DFT results

1. MgHfBr$_{6}$ (P$\bar{3}$1c, no. 163), (0001) surface plane: r2SCAN+rVV10 E$_{surf}$ 0.10 J/m2
2. Ag2CdSiSe4 (I-42m): DFT-HSE06 calculated E$_{g}$ 1.40 eV
3. rock-salt ScSe (Fm-3m), no spin: DFT-r2SCAN ΔH$_{f}$ -1.80 eV per atom
4. Sr$_{2}$Pd$_{3}$Sb$_{3}$ (Immm, no. 71), (116) surface plane: DFT-r2SCAN E$_{surf}$ 0.69 J/m2
5. Ca5Ga2As6 (Pbam): r2SCAN+rVV10 elongation of the equilibrium crystal shape 1.091, Wulff shape flatness 1.1, percentage area of the main crystallographic form in the equilibrium habit 36 %, area-weighted mean surface energy from the Wulff construction 0.94 J/m2, formation energy at a particle size of 5 nm -0.962 eV per atom, equilibrium crystal shape (ECS) sphericity Ψ 0.93
6. barium fluorosilicate (R$\bar{3}$m, no. 166): DFT-r2SCAN volume 13.1 Å³ per atom; vs measured: volume 13.08 Å³/atom (diffraction)
7. MgZn$_{2}$Se$_{3}$ (Cc, no. 9): r2SCAN+rVV10 net spin moment 0.00 μB/atom
8. URuGa (P$\bar{6}$2m, no. 189): DFT-PBEsol volume 17.5 Å³ per atom
9. ordered Ta$_{0.5}$Nb$_{0.5}$C (R$\bar{3}$m, no. 166): DFT-r2SCAN modulus of elasticity in shear 224 GPa, Young's modulus E 546 GPa
10. RbCuZrTe3 (P21/m): DFT-HSE06 calculated smallest direct gap 0.55 eV, calculated band gap with SOC 0.32 eV
11. K$_{2}$Bi$_{8}$Se$_{13}$ (C2/m, no. 12): r2SCAN+rVV10 D$_{calc}$ 6.71 g cm⁻³, energy relative to competing phases -4 meV per atom, cohesive energy E$_{c}$ 3.11 eV per atom
12. AgAuTe4 (P2/c): DFT-r2SCAN volume 29.5 Å³ per atom; vs measured: volume 27.76 Å³/atom (diffraction)